| crystal | symmetry | system | functional | volume [Å³ per atom] | experiment |
|---|---|---|---|---|---|
| NiCu intermetallic | No. 221 | - | GGA-PBE | 11.4 | - |
| AlIn₅SbAs₅ | No. 6 | - | r²SCAN | 28.6 | - |
| barium strontium titanium oxide (Ba₂SrTi₃O₉) | No. 38 | +1.6% isotropic strain within the (001) plane | PET-OMAD-S (machine-learned potential) | 12.7 | - |
| MgAl₂O₄ spinel | No. 227 | - | GGA-PBEsol | 9.5 | volume 9.87 Å³/atom (diffraction) |
| mercury telluride (HgTe) | No. 154 | +2% isotropic strain within the (0001) plane | PBE+D3(BJ)-ATM+SOC | 31.0 | unstrained HgTe (F-43m): volume 33.50 Å³/atom (diffraction) |
| ordered Ga₀.₇₅Al₀.₂₅N | No. 156 | +1% isotropic strain within the (0001) plane | GGA-PBEsol | 11.3 | - |
| niobium ruthenium boride (NbRuB) | No. 189 | +3% uniaxial deformation along [11-20] | PET-OMat-S (machine-learned potential) | 12.5 | - |
| InGa3P3As | P3m1 | - | r2SCAN+rVV10 | 22.0 | - |